Calculated properties

PBE+D3(BJ) gives vanadium on the molybdenum site (site 1 of 2) in W2Mo2S3Se5 [P3m1] (1/6 substitution) a lattice constant a of 3.233 Å, a lattice parameter c of 24.83 Å, a mean dopant-site bond length (CN = 6) of 2.415 Å and a lattice volume change on a per-atom basis of -0.562 %.
PBE gives LiAg3O2 [R-3m] a lattice constant a of 6.689 Å, a lattice parameter c of 7.773 Å, a theoretical density of 5.996 g/cm3, a mean nearest-neighbor separation of 1.943 Å and an avg. distance from Li to its 2 NNs of 1.798 Å. Measurements on LiAg3O2 (Ibam) find a density of 7.04 g/cm³.
PBEsol predicts that indium on the copper site in CuTi2S4 [I41/amd] (1/4 substitution) has a lattice constant a of 7.073 Å, a lattice parameter c of 9.942 Å, a mean dopant-site bond length (CN = 4) of 2.415 Å and a lattice volume change on a per-atom basis of 3.316 %.
PBEsol gives Si substituting for Al (site 1 of 2) in ScInAl2O6 [R3] (25% Si) a lattice constant a of 5.111 Å, a lattice parameter c of 13.02 Å, a mean dopant-site bond length (CN = 6) of 1.817 Å and a lattice volume change on a per-atom basis of -1.547 %.
PBE gives orthorhombic perovskite SrZrO3 [Pnma] a lattice constant a of 5.878 Å, a unit-cell parameter b of 8.256 Å and a lattice parameter c of 5.822 Å. As measured, it has a = 4.1 Å (perovskite, on the paper's own axes).
PBEsol predicts that Nb substituting for Ta in Ta3Pb [Pm-3n] (8.33% Nb) has a lattice constant a of 5.309 Å, a mean dopant-site bond length (CN = 14) of 3.088 Å and a lattice volume change on a per-atom basis of -0.033 %.
PBE gives TiS [P63/mmc] a lattice constant a of 3.257 Å, a lattice parameter c of 6.468 Å, a theoretical density of 4.466 g/cm3, a mean nearest-neighbor separation of 2.480 Å and a min. internuclear distance of 2.480 Å. Experimentally, TiS (P63/mmc) has a = 3.299, c = 6.38 Å (NiAs type, 298 K) and a density of 4.57 g/cm³ (x-ray).
PBEsol gives sulfur on the arsenic site in In4AlGaP4As2 [P2] (1/4 substitution) a lattice constant a of 5.798 Å, a unit-cell parameter b of 5.800 Å, a lattice parameter c of 9.192 Å, a mean dopant-site bond length (CN = 4) of 2.621 Å and a lattice volume change on a per-atom basis of 0.181 %.
LDA predicts that tin on the germanium site (site 2 of 6) in SiGe [P3m1] (1/18 substitution) has a lattice constant a of 3.892 Å, a lattice parameter c of 19.31 Å, a mean dopant-site bond length (CN = 4) of 2.529 Å and a lattice volume change on a per-atom basis of 1.383 %.
PBE gives InGaN2 [Cm] a lattice constant a of 12.59 Å, a unit-cell parameter b of 3.387 Å and a lattice parameter c of 8.051 Å.
PBEsol gives TaB [Fm-3m] a lattice constant a of 4.561 Å.
PBE gives Bi2O2Se [I4/mmm] a lattice constant a of 3.924 Å and a lattice parameter c of 12.39 Å. Measurements on it find a = 3.886, c = 12.207 Å (high-resolution X-ray diffraction).
PBE gives oxygen on the nitrogen site in rocksalt ScN (1/16 substitution) a lattice constant a of 4.505 Å, a mean dopant-site bond length (CN = 6) of 2.291 Å and a lattice volume change on a per-atom basis of -0.296 %.
LDA predicts that KNO3 phase IV has a lattice constant a of 5.884 Å, a unit-cell parameter b of 5.268 Å, a lattice parameter c of 8.943 Å, a theoretical density of 2.422 g/cm3, a mean nearest-neighbor separation of 1.539 Å and a min. internuclear distance of 1.250 Å. Experiment gives KNO3 (Pnma) a = 6.431 Å (on the paper's own axes) and a density of 2.109 g/cm³ (specific gravity).
PBE predicts that scandium on the titanium site (site 2 of 2) in MgMnTi2O6 [R3] (1/8 substitution) has a lattice constant a of 5.138 Å, a lattice parameter c of 14.08 Å, a mean dopant-site bond length (CN = 6) of 2.118 Å and a lattice volume change on a per-atom basis of 0.049 %.
LDA gives NbN [I41md] a lattice constant a of 2.871 Å and a lattice parameter c of 10.19 Å.